| Crystal | Symmetry | Theory | Remark | Volume per atom [Å^3/atom] | lab value |
|---|---|---|---|---|---|
| MgPtIn | F-43m | PBEsol | - | 20.8 | - |
| Au2Ge2La | Fmmm, No. 69 | PBEsol | - | 20.4 | - |
| Ba2S3Y | P-3m1, No. 164 | r2SCAN+rVV10 | - | 27.7 | - |
| ordered Ta0.8Nb0.2 | I4/m, No. 87 | PET-OMat-S (machine-learned potential) | - | 18.3 | - |
| Au3In2Pd4 | C2/m, No. 12 | PBEsol | - | 16.4 | - |
| H4HfSe2Zr | Pm, No. 6 | WC | - | 11.9 | - |
| FeCoSn4 | I422 | PBEsol | - | 17.9 | - |
| AsK2PSi | Ima2, No. 46 | revTPSS | - | 28.8 | - |
| Zr4TaN4 | I4/m | r2SCAN+SOC | - | 12.9 | - |
| As2Bi2Hf3Zr | P3m1, No. 156 | r²SCAN | - | 22.6 | - |
| FeSc4Te | C2/c, No. 15 | MACE-MPA-0 (machine-learned potential) | - | 22.2 | - |
| Li5NaO6 | R32, No. 155 | r2SCAN50 | - | 8.8 | - |
| ZrFe4SiGe | Cmmm | MACE-MPA-0 (machine-learned potential) | - | 13.2 | - |
| F4O2Rb2Te | C2/m, No. 12 | r2SCAN+D4 | - | 16.6 | - |
| As4CuLiNa10 | P2/m, No. 10 | PBEsol | - | 22.9 | - |
| Cu2S4V | P-42m, No. 111 | r2SCAN+D3(BJ) | - | 20.2 | - |
| FMnS5 | P1, No. 1 | r2SCAN+rVV10 | doubtful: this method may have relaxed the cell to another structure than the given one | 20.5 | - |
| Cl2H3Rb5 | C2/m, No. 12 | r²SCAN | - | 30.8 | - |
| CuHf4Ni3 | Pm, No. 6 | r²SCAN | - | 16.2 | - |
| MnN3SrZr | P21/m, No. 11 | MACE-MPA-0 (machine-learned potential) | - | 14.9 | - |
| O8RuSr4Ti | Cmmm, No. 65 | r²SCAN | - | 13.8 | - |
| TaNbPd10Ag4 | Cmmm | HSE06 | - | 15.7 | - |
| Al2AsGaIn3N5 | Cm, No. 8 | PBEsol | - | 14.6 | - |
| BCuS2 | I-42d, No. 122 | r²SCAN | - | 14.0 | - |
| MgVO3 | Cmcm | PBEsol | - | 13.9 | MgVO3 (Cmmm): volume 13.88 Å³/atom (diffraction) |
| Cs2Li2Se4Ti | C222, No. 21 | r²SCAN | - | 30.8 | - |
| Pb14Pd5Pt | I4mm, No. 107 | PET-OMAD-S (machine-learned potential) | - | 24.7 | - |
| BrCl6Cs2Cu | I4/mmm, No. 139 | MACE-MPA-0 (machine-learned potential) | - | 33.3 | - |
| As3SSc4 | Cmmm, No. 65 | PBEsol | - | 19.1 | - |
| CGeHf6Si2Ta2 | C2, No. 5 | HISS | - | 17.0 | - |
| bismuth niobate | Cmc21, No. 36 | SevenNet-0 (machine-learned potential) | - | 14.6 | BiNbO4 (P-1): volume 13.55 Å³/atom (diffraction) |
| CoGe4La4N4Pd3 | I-42m, No. 121 | r²SCAN | - | 17.1 | - |